formula & symmetry & system & functional & remark & top zone-centre optical mode [cm-1] & experiment \\
\hline
Ba$_{2}$Al$_{2}$O$_{5}$ & C2/m & - & r²SCAN & without LO-TO splitting & 737 & - \\
ZnInGe & P4/nmm & - & HSE & without LO-TO splitting & 148 & - \\
TeOBr$_{2}$ & Pca2$_{1}$ & - & r2SCAN+D3(BJ) & doubtful: it relaxed to a cell whose proportions differ from the given one's by over 8%; without LO-TO splitting & 741 & - \\
Mg$_{6}$IrPd$_{2}$ & P-3m1 & - & GGA-PBEsol & without LO-TO splitting & 321 & - \\
Hf3RuCd2 & P4/mmm & - & r²SCAN & without LO-TO splitting & 166 & - \\
BaIrNiAs$_{2}$ & I-4m2 & - & GGA-PBEsol & without LO-TO splitting & 244 & - \\
Sr2SnO2SeS & Cm & -0.5% biaxial strain in the (100) plane & r²SCAN & without LO-TO splitting & 596 & - \\
HfZrGe$_{2}$O$_{8}$ & I-4m2 & -3% biaxial strain in the (100) plane & r²SCAN & without LO-TO splitting & 988 & - \\
SrMgAg2In2 & P-3m1 & +1.5% shear strain between [1-100] and [0001] & PET-MAD-S 1.6 (machine-learned potential) & without LO-TO splitting & 178 & - \\
KAsF4 & C2 & +1.5% biaxial strain in the (001) plane & r²SCAN & without LO-TO splitting & 619 & - \\
Ge$_{3}$S$_{3}$SeTe$_{2}$ & P31m & on the lattice of Hf3S3SeTe2 & rVV10 & without LO-TO splitting & 262 & - \\
Pd$_{3}$Au & I4/mmm & -1.5% biaxial strain in the (100) plane & HSE & without LO-TO splitting & 194 & - \\
ScHfN2 & P63/mmc & - & GGA-PBEsol & without LO-TO splitting & 622 & - \\
Cd$_{2}$B & P-3m1 & - & r²SCAN & without LO-TO splitting & 589 & - \\
PbCdSn$_{2}$Sb$_{4}$ & I-4 & +1.6% biaxial strain in the (001) plane, other dimensions held & PET-OMat-S (machine-learned potential) & without LO-TO splitting & 150 & - \\
ordered InP$_{0.75}$Sb$_{0.25}$ & Amm2 & -0.75% biaxial strain in the (100) plane & GFN1-xTB (tight binding) & without LO-TO splitting & 334 & - \\
VWSi$_{2}$C$_{4}$ & P3m1 & on the lattice of HfWSi2C4 & HSE & without LO-TO splitting & 731 & - \\
SnGeSi$_{2}$O$_{8}$ & Cmmm & - & GGA-PBEsol & without LO-TO splitting & 860 & - \\
Sn$_{2}$Si$_{7}$C & R3m & -0.75% biaxial strain in the (0001) plane & r²SCAN & without LO-TO splitting & 723 & - \\
Hf$_{2}$IrPd & Fm-3m & on the lattice of Hf2MnPd & r²SCAN & without LO-TO splitting & 156 & - \\
Sc$_{2}$NiAg & P4/mmm & - & GGA-PBEsol & without LO-TO splitting & 257 & - \\
MgLa$_{2}$TiO$_{6}$ & C2/m & +1.2% uniaxial strain along [001] & GGA-PBEsol & without LO-TO splitting & 708 & unstrained MgLa2TiO6 (P21/c): highest zone-centre phonon = 722.2 cm⁻¹ (powder, Raman) \\
BaSrCa$_{2}$Ge$_{2}$ & Pmn2$_{1}$ & - & HSE & without LO-TO splitting & 191 & - \\
LiIrTe2 & P-3m1 & +6.75% shear strain between [11-20] and [1-100] & GGA-PBEsol & without LO-TO splitting & 311 & - \\
In$_{6}$AsSb$_{5}$ & P3m1 & - & PET-OMAD-S (machine-learned potential) & without LO-TO splitting & 204 & - \\
CaPdAl$_{6}$ & P4/mmm & -2.4% biaxial strain in the (001) plane & HSE & without LO-TO splitting & 402 & - \\
SbSO & I4/mmm & - & PET-MAD-S 1.6 (machine-learned potential) & without LO-TO splitting & 532 & - \\
ordered Ga$_{0.4}$Al$_{0.6}$P & I-4m2 & at 3 GPa & DFT-LDA & without LO-TO splitting & 491 & - \\
MoGeO$_{2}$ & R-3m & -3% uniaxial strain along [11-20], other dimensions held & SevenNet-0 (machine-learned potential) & without LO-TO splitting & 606 & - \\
graphite (C) & P63/mmc & +1% uniaxial strain along [1-100] & GFN1-xTB (tight binding) & without LO-TO splitting & 1499 & unstrained C (graphite, P63/mmc): highest zone-centre phonon = 1588 cm⁻¹ (E2u intralayer mode, IR active, infrared reflectance) \\
MgBiO$_{3}$ & R-3 & +1% biaxial strain in the (10-10) plane & HISS & without LO-TO splitting & 656 & - \\
ordered InP$_{0.8}$Sb$_{0.2}$ & Cm & - & MACE-MPA-0 (machine-learned potential) & without LO-TO splitting & 317 & - \\